DFT results

| formula | symmetry | case | method | remark | result | experiment |
|---|---|---|---|---|---|---|
| Ti₆Sn₂O (111) surface | Fm3̄m | d_slab = 9.5 Å | r2SCAN | - | E_vac − E_F 4.27 eV | - |
| Rb2LiInF6 | Fm-3m | Tl substituting for Rb, 1 in 8 | HSE06 | - | substitution energy E_sub 2.28 eV | - |
| Ru₇Co₅ | P3m1 | iron at the ruthenium position (site 5 of 7), doped with 4.76% iron | WC | not the ground state | D(E) averaged from about 0.4 eV below to about 0.4 eV above E_F 1.108 states/eV per atom; near-E_F spin polarization -11.30 %; total magnetization of the cell 21.73 μ_B; maximum site-projected spin moment 2.057 μ_B | - |
| MgLa₃Al₂ | P3̄m1 | - | r2SCAN | - | volume per atom 28.8 Å³/atom | - |
| Ni₂AuSn₄ (112̄0) surface | R3̄m | d_slab = 8.4 Å | HSE06 | doubtful: it includes the strain energy of another functional's geometry | γ_surf 0.93 J/m^2 | - |
| lizardite (Mg₃H₄Si₂O₉) | P31m | - | LDA | - | volume per atom 9.4 Å³/atom | volume = 9.94 Å³/atom (diffraction) |
| VW₃Cr₄ | P4/mmm | - | r2SCAN+rVV10 | - | ΔH_f 0.10 eV/atom | - |
| Sc₂Co₃Si (101̄0) surface | P6₃/mmc | d_slab = 12.9 Å | HISS | - | computed band gap E_g 0.00 eV | - |
| TaPt₂ | I4/mmm | - | HSEsol | - | D(E) averaged from about 0.2 eV below to about 0.2 eV above E_F 0.304 states/eV per atom; average band velocity magnitude at E_F 6.451 10⁵ m/s | - |
| BaCaCu₈P₄ | C2/m | - | TASK | - | D(E) averaged from about 0.4 eV below to about 0.4 eV above E_F 0.327 states/eV per atom | - |
| CaRuO₄ | I4₁/amd | - | r2SCAN | - | computed largest gap near E_F 1.162 eV; computed highest occupied to lowest unoccupied eigenvalue gap 1.162 eV | - |
| MgCd₄Zn₃S₈ | P3m1 | indium at the zinc position (site 3 of 3), doped with 16.7% indium | DD-r2SCANH | - | computed largest gap near E_F 0.761 eV; computed highest occupied to lowest unoccupied eigenvalue gap 0.000 eV | - |
| YZr₃N₄ | Pm3̄m | scandium at the zirconium position, 1 of 12 replaced | BEEF-vdW | - | D(E) averaged from about 0.4 eV below to about 0.4 eV above E_F 0.295 states/eV per atom | - |
| NpCl3 | P63/m | (0001) surface, 8.4 Å film | HSEsol | - | electron affinity χ 2.81 eV | - |
| Nb₃Si₅C₈ | P3m1 | - | PET-MAD-S 1.6 (machine-learned potential) | - | C44 68.53 GPa; Hill-averaged Poisson ratio 0.285 | - |
| Nb5Ru6Pt | C2/m | - | PBEsol | - | D(E) averaged from about 0.4 eV below to about 0.4 eV above E_F 0.762 states/eV per atom | - |